DFT (PBE) run on cubic RuSe₂ finished: theoretical VBM–CBM gap = 0.2 eV [lab value: optical gap = 1.0 eV (pyrite, polycrystal)]
GLLB-SC run on Ga2AlN3 in P3m1, -1.5% biaxial strain in the (0001) plane finished: theoretical VBM–CBM gap = 3.9 eV [lab value: Ga2AlN3 (alloy, P63mc): band gap = 4.09 eV (film, photoluminescence peak)]